Computed values

- CoV in Pm-3m, -1% uniaxial strain along [110]: OFR2 net magnetic moment 0.97 μB/atom
- YInCu$_{2}$O$_{2}$Se$_{2}$ in P4mm: WC density of states within about 0.2 eV of the Fermi level 0.217 states/eV per atom
- RuAl2 in Pnma: r2SCAN meta-GGA density 6.197 g/cm³, mean distance to the nearest neighbour 2.560 Å, lattice constant a 5.045 Å, lattice constant b 4.135 Å, lattice constant c 7.966 Å, shortest distance from Ru to another atom 2.541 Å; vs experimental value: RuAl2 (Fddd): density = 6.206 g/cm³ (X-ray)
- C3H6N6O5 in P21/c, at 3 GPa: TM (remark: doubtful) mean electron effective mass 6.29 m_e
- YIrAl$_{6}$ in P4/mmm: SevenNet-0 (machine-learned potential) shear modulus (Hill average) 22.14 GPa, Young's modulus (Hill average) 61.57 GPa, elastic constant C11 127.5 GPa, elastic constant C12 68.62 GPa, elastic constant C13 82.85 GPa, elastic constant C33 122.3 GPa
- La$_{2}$Ir$_{3}$GeSi$_{4}$ in P$\bar{4}$m2, external pressure of 1.5 GPa: BEEF-vdW calculated band gap 0.00 eV
- SnReSSe$_{3}$ in Pm: HSE06 hybrid DFT net magnetic moment 0.35 μB/atom
- AlBN$_{2}$ in Pmm2: DFT-LDA calculated smallest direct gap 2.848 eV
- Ba$_{2}$FeTaO$_{6}$ in Fm$\bar{3}$m, moments aligned in the same direction: HSE06 hybrid DFT largest spin moment on one atom 4.237 μB
- ReTe$_{2}$ in Pa$\bar{3}$: rev-vdW-DF2 volume 23.3 Å³/atom
- Co$_{13}$Ir$_{3}$ in P4/mmm: HSE06 hybrid DFT calculated band gap 0.00 eV
- CSe$_{2}$ in P4$_{2}$/mnm, external pressure of 4 GPa: DFT-LDA volume 21.3 Å³/atom
- BaAg$_{2}$SiSe$_{2}$Te$_{2}$ in Fmm2, under uniaxial strain of +1% in the [001] direction: SOGGA volume 27.5 Å³/atom
- Hf2Ge in I4/mcm, +3% uniaxial strain along [110], other dimensions held: HSE06 hybrid DFT density of states within about 0.2 eV of the Fermi level 0.333 states/eV per atom, uniaxial stress, positive in tension 7.097 GPa
- AgNiF$_{4}$ in P2$_{1}$/c, 90° spiral spin structure: PBEsol+U density of states within about 0.4 eV of the Fermi level 0.394 states/eV per atom, largest spin moment on one atom 1.850 μB
- BaPbAl$_{4}$Se$_{4}$Te$_{4}$ in C222: PET-MAD-S 1.6 (machine-learned potential) volume 31.5 Å³/atom
- HfCuGa2 in Cmcm: SevenNet-0 (machine-learned potential) volume 15.9 Å³/atom
- Cs3Ag2Cl3IBr in I-4m2: r2SCAN+D4 calculated smallest direct gap 3.065 eV
- rutile SnO2 in P42/mnm: MACE-MPA-0 (machine-learned potential) elastic constant C44 86.03 GPa, Poisson's ratio (Hill average) 0.290, longitudinal speed of sound in a polycrystal 6.559 km/s, transverse speed of sound in a polycrystal 3.564 km/s, elastic Debye temperature 509.6 K; vs experimental value: C44 = 103.1 GPa (cassiterite (rutile structure), 298 K), Poisson's ratio = 0.29 (298 K), longitudinal speed of sound = 6.91 km/s (rutile, polycrystal), transverse speed of sound = 3.818 km/s (rutile, 298 K, Hill average from single-crystal constants, ultrasonic pulse), Debye temperature = 570 K
- Pb$_{2}$ZrO$_{2}$Se$_{2}$ in I4/mmm: DFT-LDA elastic Debye temperature 301.0 K
- MnIrCoSn in F$\bar{4}$3m: LDA (VWN) density of states within about 0.2 eV of the Fermi level 0.302 states/eV per atom, mean Fermi velocity 5.536 10⁵ m/s, spin polarisation near the Fermi level 81.08 %, largest spin moment on one atom 3.372 μB
- A15 V$_{3}$Ge in Pm$\bar{3}$n: HISS calculated band gap 0.00 eV; vs experimental value: band gap = 0 eV (a metal, no gap)
- Ni$_{5}$BiIn$_{9}$ in P31m: PET-OMat-S (machine-learned potential) bulk modulus 68 GPa
- C$_{13}$H$_{11}$Br$_{2}$N$_{2}$Sb in Cm, biaxially strained by -1% in the (001) plane: r2SCAN meta-GGA (remark: doubtful: the cell may not be fully relaxed) mean electron effective mass 3.47 m_e